Simulation summary

With r2SCAN meta-GGA, we obtain for Ti3NbAl8 (Cm) a mean atomic volume of 15.8 Å3/atom.

Calculations on IrPTe (Pbca) with DFT (PBEsol) yield a mean atomic volume of 18.6 Å3/atom.

With DFT (PBEsol), we obtain for PdRh2PtAg2 (C2/m) a mean atomic volume of 14.9 Å3/atom.

Experimentally, Ca3SiO (Pnma) has a volume of 20.98 Å³/atom (diffraction). With MACE-MPA-0 (machine-learned potential), we obtain for cubic inverse perovskite Ca3SiO a mean atomic volume of 21.7 Å3/atom.

Measurements on AgNbO3 (Pbcm) find a volume of 12.15 Å³/atom (292 K, diffraction). With HSE06 hybrid DFT, we obtain for AgNbO3 (Pm-3m) a mean atomic volume of 12.3 Å3/atom.

With MACE-MPA-0 (machine-learned potential), we obtain for Sc3Ti3Zn7 (R3m) a mean atomic volume of 16.8 Å3/atom.

Calculations on Ti4CuGaN2 (P-6m2) with PET-OMat-S (machine-learned potential) yield a mean atomic volume of 12.9 Å3/atom.

Calculations on BaSrSn3O8 (Cm) with LAK yield a mean atomic volume of 15.9 Å3/atom.

Experiment gives GeO2 (P42/mnm) a volume of 9.22 Å³/atom (diffraction). With DFT-LDA, we obtain for beta-quartz GeO2 a mean atomic volume of 15.6 Å3/atom.

Calculations on ordered PtSe1.5S0.5 (P-3m1) with r2SCAN+D3(BJ) yield a mean atomic volume of 20.5 Å3/atom.

With DFT (PBEsol), we obtain for RhNbO4 (I41md) a mean atomic volume of 11.1 Å3/atom.

With r2SCAN meta-GGA, we obtain for Zr3RhGa5 (P-62m) a mean atomic volume of 17.2 Å3/atom.

With r2SCAN meta-GGA, we obtain for MgAg2SnTeSe3 (Cm) a mean atomic volume of 28.8 Å3/atom.

With MACE-MPA-0 (machine-learned potential), we obtain for ordered GaAs0.75Sb0.25 (Pm) a mean atomic volume of 25.2 Å3/atom.

With DFT (PBEsol), we obtain for Ag2Cu5 (R-3m) a mean atomic volume of 13.0 Å3/atom.

With MACE-MPA-0 (machine-learned potential), we obtain for ordered HgS0.25Se0.75 (Amm2) a mean atomic volume of 30.1 Å3/atom.